Calculated properties

Calculations on ordered W0.5Mo0.5Se2 (P-3m1, No. 164) with LDA yield a calculated smallest direct gap of 1.259 eV. Experiment gives W0.5Mo0.5Se2 (alloy, P63/mmc) a smallest direct gap of 1.6 eV (80 K, reflectance).
With PBEsol, we obtain for PbCaTiSnO6 (I-4, No. 82) a calculated smallest direct gap of 2.453 eV.